compound  symmetry  system  theory  result  measured
NbPd₈Pt₂Ta  C2/m, #12  -  DFT-PBEsol  density of electronic states g(E) within roughly 0.4 eV on either side of the Fermi level 0.659 states/eV per atom  -
HfN₄VZr₂  Pmmm, #47  on the lattice of HfZr2TiN4  DFT (LDA)  density of electronic states g(E) within roughly 0.2 eV on either side of the Fermi level 0.493 states/eV per atom; largest local magnetic moment (spin contribution) 0.000 Bohr magnetons  -
Be4Se3O  P-43m  -  N12  ε(0) 8.3  -
Co₂NiW  I4/mmm, #139  -  SevenNet-0 (machine-learned potential)  bulk elastic modulus 240 GPa  -
kotulskite (palladium monotelluride)  -  -  PET-MAD-S 1.6 (machine-learned potential)  mean atomic volume 21.9 Å³ per atom  volume 21.17 Å³/atom (diffraction)
GeO₅ScY  C2/c, #15  -  DFT-r2SCAN  direction-averaged hole mass m_h (harmonic mean) 1.140 m0; Γ-point frequency of the computational cell's topmost phonon branch 810.0 cm-1  -
Ca₃NSb  P6₃/mmc, #194  -  PET-MAD-S 1.6 (machine-learned potential)  G_VRH 27.01 GPa; E_Hill 66.92 GPa; elastic stiffness c11 97.44 GPa; elastic stiffness c12 21.66 GPa; elastic stiffness c13 7.69 GPa; elastic stiffness c33 115.3 GPa  -
Ga₃InP₂Sb₂  R3m, #160  -  vdW-DF2  mean atomic volume 29.2 Å³ per atom  -
AsMgNaO₄  I-4, #82  -  DFT-PBEsol  G_VRH 17.47 GPa; E_Hill 46.42 GPa; elastic stiffness c11 76.10 GPa; elastic stiffness c12 32.96 GPa; elastic stiffness c13 36.33 GPa  -
Ba₂S₆SnTi  Fm-3m, #225  -  DFT (LDA)  mean atomic volume 22.7 Å³ per atom  -
Sn7C  Pm  +1.8% shear strain between [001] and [010]  DFT-PBEsol  density of electronic states g(E) within roughly 0.2 eV on either side of the Fermi level 0.224 states/eV per atom; E_strain 0.642 meV per atom; shear stress component 0.389 GPa  -
InLa  Cmcm, #63  -  DFT-PBEsol  minimum optical phonon frequency ω_min at the Γ point (imaginary modes negative) 51.14 cm-1  -